Simulation summary

CoNi2MgC (P4/mmm) / DFT-r2SCAN (remark: doubtful: a missing or small moment may come from starting with too little spin, or none) / frequency of the highest optical mode at Γ in the computed cell 809.8 cm-1
MnTe (Cmc21), ε_biax = +2.4% in the (100) plane, all other strains zero / DFT-r2SCAN / frequency of the highest optical mode at Γ in the computed cell 178.1 cm-1 / largest single-site spin moment (m_max) 4.533 μB / energy difference ΔE with respect to the unstrained lattice 9.832 meV/atom / direction-averaged in-plane stress σip (positive for tension) 1.995 GPa; vs lab value: unstrained MnTe (P63/mmc): ordered moment 4.62 μB (single crystal, for Mn, 2 K, single-crystal neutron diffraction)
ZrSnS4 (P3m1), 1:1 superlattice / rev-vdW-DF2 / frequency of the highest optical mode at Γ in the computed cell 345.9 cm-1
TaCoGe (F-43m) / DFT-r2SCAN / frequency of the highest optical mode at Γ in the computed cell 322.4 cm-1
KLi2Bi (Pmmn) / PBEsol+D3 / frequency of the highest optical mode at Γ in the computed cell 387.5 cm-1
YAP (YAlO3) / DFT-r2SCAN / frequency of the highest optical mode at Γ in the computed cell 737.5 cm-1
Pd2P4S11O (P2) / DFT-r2SCAN / frequency of the highest optical mode at Γ in the computed cell 721.2 cm-1
Cs2NiF5 (P4/mmm), -2.4% axial strain in the [001] direction / DFT-HSE06 / frequency of the highest optical mode at Γ in the computed cell 578.2 cm-1 / largest single-site spin moment (m_max) 0.875 μB / energy difference ΔE with respect to the unstrained lattice 2.363 meV/atom / σ_uniaxial (tensile > 0) -1.508 GPa